Calculated properties

Cs4Si2AsP3 in Cm; DFT (PBEsol); volume per atom 33 Å3/atom
ScAg2In4 in P4/mmm; OFR2; volume per atom 22 Å3/atom
TiTaGe in I4/mmm; DFT (PBEsol); volume per atom 17 Å3/atom
BAl3N3P in Amm2; PET-OMat-S (machine-learned potential); volume per atom 11 Å3/atom
InGa2N2As in Imm2, -0.75% (001) biaxial strain; MACE-MPA-0 (machine-learned potential) (remark: doubtful: it relaxed to a cell whose proportions differ from the given one's by over 8%); volume per atom 16 Å3/atom
ScI3 in R-3; rVV10; volume per atom 38 Å3/atom
Rb2K2BeAs2 in R-3m; HISS; volume per atom 37 Å3/atom
Y2In2Se5S in Cm; r2SCAN+D3(BJ)-ATM; volume per atom 28 Å3/atom
MgTa2O6 in P42/mnm, -1.5% biaxial strain in the (001) plane; DFT (r2SCAN); volume per atom 11 Å3/atom [experimental value: unstrained MgTa2O6 (P42/mnm): volume = 11.38 Å³/atom (diffraction)]
CuAuSn in I4/mmm; DFT (LDA); volume per atom 17 Å3/atom
CaAl4O7 in C2/c; DFT (PBEsol); volume per atom 12 Å3/atom [experimental value: volume = 12.40 Å³/atom (diffraction)]
InGa2BAsP3 in Cm; PET-OMat-S (machine-learned potential); volume per atom 20 Å3/atom